Simulation summary

compound, symmetry, case, functional, result, measured
SrHf₅, P2/m, under uniaxial strain of +1.5% in the [010] direction, DFT-r2SCAN, lattice constant a 6.079 Å; lattice parameter b 3.227 Å; unit-cell parameter c 7.807 Å; ρ_calc 10.68 g/cm3; average nearest-neighbor distance 3.066 Å; shortest Sr–neighbor distance in the first coordination shell 3.227 Å, -
NbTaCSi, R3m, under an applied pressure of 5 GPa, DFT-PBEsol, V/N 13.5 Å3/atom, -
rock-salt SnSe, -, -, MACE-MPA-0 (machine-learned potential), V/N 27.6 Å3/atom, volume 27.27 Å³/atom (diffraction)
BaSrMn₂O₆, P6̄m2, ferromagnetic (0001) planes stacked antiferromagnetically, DFT-PBEsol, net magnetization 0.00 μ_B/atom, -